Calculated properties

[GAM] MnNaO₂ in P2/c: max. atomic spin moment ms = 3.695 μ_B; vs experiment: MnNaO2 (C2/m): ordered moment = 2.92 μB (for Mn, neutron powder diffraction)
[PBEsol+U] Cl₃FRb₂V in Immm, uniaxial strain ε = +0.8% along [001] (remark: not the ground state): max. atomic spin moment ms = 2.705 μ_B
[r2SCAN meta-GGA] Cl₆InNa₂Rh in R3: max. atomic spin moment ms = 1.683 μ_B
[HSE06 hybrid DFT] F₆GaInMn in P312, under biaxial strain of +3% in the (0001) plane, other dimensions fixed: max. atomic spin moment ms = 4.512 μ_B, ΔE vs. the undeformed cell = 10.78 meV/atom, average in-plane normal stress (+ tensile, − compressive) = 3.195 GPa
[HSE12] OsGaCl6 in R-3m (remark: not the ground state): max. atomic spin moment ms = 0.871 μ_B
[r2SCAN meta-GGA] FeNbO₄ in Pnc2, lattice fixed to that of ScNbO₄: max. atomic spin moment ms = 4.102 μ_B
[HISS] Cl₂V in C2/m, sheared by +3% between the [010] and [001] axes: max. atomic spin moment ms = 2.634 μ_B
[HSE06 hybrid DFT] CrF₅Li₂O in Cm, lattice fixed to that of Li₂MoOF₅: max. atomic spin moment ms = 1.043 μ_B